Computed values

When CO2 (Pa-3) at ambient pressure is measured, the bulk modulus is 8 GPa (from measured speeds of sound). With rVV10, we obtain for CO2 in P42/mnm (at 1.5 GPa) a bulk modulus of 20 GPa. With SCAN, we obtain for rhombohedral Mg2AgO6Cl in R3, no. 146 a reflectance at 589 nm of 14.39 %, a refractive index at 589 nm of 1.469, an extinction coefficient at 589 nm of 0.876, a refractive index at 193 nm of 1.863 and an extinction coefficient at 193 nm of 0.359. With r²SCAN, we obtain for Rb2PbCd2Se4 in C2/m (at 4 GPa) a lattice constant a of 15.96 Å, a lattice constant b of 4.277 Å, a lattice constant c of 7.865 Å, a density of 6.028 g/cm³, a mean distance to the nearest neighbour of 2.816 Å and a shortest distance from Cd to its first shell of neighbours of 2.557 Å. With PBEsol, we obtain for Au2HgSiS3Se in Cm (on the lattice of Ag2HgSiS3Se) a hole mass (harmonic mean over directions) of 0.355 m_e, a shear modulus (Hill average) of 9.72 GPa, a Young's modulus (Hill average) of 26.72 GPa, a Poisson's ratio (Hill average) of 0.374, a longitudinal speed of sound in a polycrystal of 2.561 km/s and a transverse speed of sound in a polycrystal of 1.148 km/s. Calculations on TiMnTe4 in C2/m (at 6 GPa) with PBEsol+DMFT yield a largest lasting moment of a d shell in the paramagnet of 3.136 μB and a largest instantaneous moment of a d shell of 3.366 μB. With G0W0+BSE, we obtain for AlNbO4 in Cmcm (on the lattice of AlVO4) a binding energy of the lowest direct exciton of 0.681 eV and a refractive index at 589 nm with excitons of 2.029. Calculations on orthorhombic In2GaAlN4 in Imm2, no. 44 (+1% (001) biaxial strain) with r²SCAN yield a volume of 13 Å³ per atom. With r²SCAN, we obtain for tetragonal Hf2Ir2Co2InPb in P-4m2, no. 115 an energy of formation of -0.5 eV per atom.